{"formula": "tetragonal Fr2LiScBr2Cl4", "sg": "I4/mmm, #139", "xc": "AM05", "ΔEf [eV/atom]": -1.90}
{"formula": "tetragonal BaAuAl6", "sg": "P4/mmm, #123", "xc": "DFT-HSE06", "remark": "doubtful: it includes the strain energy of another functional's geometry", "ΔEf [eV/atom]": -0.35}
{"formula": "rhombohedral NaPt2Te3", "sg": "R-3m, #166", "xc": "DFT (LDA)", "ΔEf [eV/atom]": -0.46}
{"formula": "triclinic Be2Zn3CdTe6", "sg": "P1, #1", "xc": "DFT-r2SCAN", "ΔEf [eV/atom]": -0.51}
{"formula": "rhombohedral EuIrGe2", "sg": "R-3m, #166", "xc": "DFT-PBEsol", "ΔEf [eV/atom]": -0.69}
{"formula": "orthorhombic HfIn5", "sg": "Cmmm, #65", "xc": "RPA@r2SCAN", "ΔEf [eV/atom]": 0.02}
{"formula": "monoclinic Sn5CdSe6", "sg": "C2/m, #12", "xc": "SCAN+rVV10", "remark": "doubtful: it includes the strain energy of another functional's geometry", "ΔEf [eV/atom]": -0.40}
{"formula": "tetragonal CsNaIn2Si2", "sg": "P4mm, #99", "xc": "PET-MAD-S 1.6 (machine-learned potential)", "ΔEf [eV/atom]": -0.01}
{"formula": "ZrCu2Ga2", "sg": "I4/mmm", "xc": "MACE-MPA-0 (machine-learned potential)", "ΔEf [eV/atom]": -0.33}
{"formula": "orthorhombic RbKAgSb", "sg": "Ama2, #40", "xc": "r2SCAN+D4", "remark": "doubtful: it includes the strain energy of another functional's geometry", "ΔEf [eV/atom]": -0.45}
{"formula": "NbRuSi", "sg": "I4mm", "xc": "AM05", "ΔEf [eV/atom]": -0.61}
{"formula": "triclinic Cs2ScInI4Br2", "sg": "P-1, #2", "xc": "SevenNet-l3i5 (machine-learned potential)", "ΔEf [eV/atom]": -1.47}
{"formula": "rhombohedral BaCu2Al", "sg": "R-3m, #166", "xc": "RPA@r2SCAN", "ΔEf [eV/atom]": -0.21}
{"formula": "rammelsbergite (NiAs2)", "sg": "Pnnm", "xc": "TM", "ΔEf [eV/atom]": -0.29}
{"formula": "rhombohedral BaPdCuGa", "sg": "R3m, #160", "xc": "MS1", "ΔEf [eV/atom]": -0.50}
{"formula": "NbMo3S2Se6", "sg": "P3m1", "xc": "vdW-DF3-opt2", "ΔEf [eV/atom]": -0.82}
{"formula": "tetragonal Rb2NaLuF6", "sg": "I4/m, #87", "xc": "r2SCAN+SOC", "ΔEf [eV/atom]": -3.58}
{"formula": "Ba2Ag2SeTeH2", "sg": "P4mm", "xc": "DFT-HSE06", "ΔEf [eV/atom]": -0.90}
{"formula": "rhombohedral Ta2ZnC", "sg": "R3m, #160", "xc": "RPA@r2SCAN", "ΔEf [eV/atom]": -0.44}
{"formula": "TiMo5RuAg", "sg": "Pmm2", "xc": "PET-MAD-S 1.6 (machine-learned potential)", "ΔEf [eV/atom]": 0.16}
{"formula": "tetragonal HgZnS2", "sg": "I-42d, #122", "xc": "r2SCAN+D3(BJ)-ATM", "ΔEf [eV/atom]": -0.64}
{"formula": "zinc-blende AlAs", "xc": "DFT (LDA)", "ΔEf [eV/atom]": -0.47, "measured": "formation enthalpy = -116.3 kJ/mol (298.15 K)"}
{"formula": "hexagonal YC2", "sg": "P6/mmm, #191", "xc": "DFT (LDA)", "ΔEf [eV/atom]": 0.56, "measured": "YC2 (I4/mmm): formation enthalpy = -98.01 kJ/mol, or -0.3386 eV/atom (High-temperature mass spectrometry of De Maria et al.)"}
{"formula": "LuPd2Si2", "sg": "I4/mmm", "xc": "WC", "remark": "doubtful: it includes the strain energy of another functional's geometry", "ΔEf [eV/atom]": -0.92}
{"formula": "trigonal ZrN2O6F2", "sg": "P-3m1, #164", "xc": "TPSS", "remark": "doubtful: it includes the strain energy of another functional's geometry", "ΔEf [eV/atom]": -0.81}
{"formula": "cubic PtGe2", "sg": "Fm-3m, #225", "xc": "DFT-r2SCAN", "ΔEf [eV/atom]": -0.27}
{"formula": "Sc2ZrIn", "sg": "Pmm2", "xc": "DFT-PBEsol", "ΔEf [eV/atom]": -0.24}
{"formula": "SnHg2ZnS4", "sg": "I-42m", "xc": "mBEEF", "ΔEf [eV/atom]": -0.31}
{"formula": "Ga2AlB2N5", "sg": "Cm", "xc": "DFT-HSE06", "ΔEf [eV/atom]": -0.76}
{"formula": "triclinic ZnIn3BiTe4", "sg": "P1, #1", "xc": "AM05", "remark": "doubtful: it includes the strain energy of another functional's geometry", "ΔEf [eV/atom]": -0.25}
{"formula": "triclinic NbS2IBr", "sg": "P-1, #2", "xc": "HSE06+D3(BJ)", "ΔEf [eV/atom]": -1.08}
{"formula": "Sn2Si3Ge3", "sg": "Cm", "xc": "vdW-DF3-opt2", "ΔEf [eV/atom]": 0.07}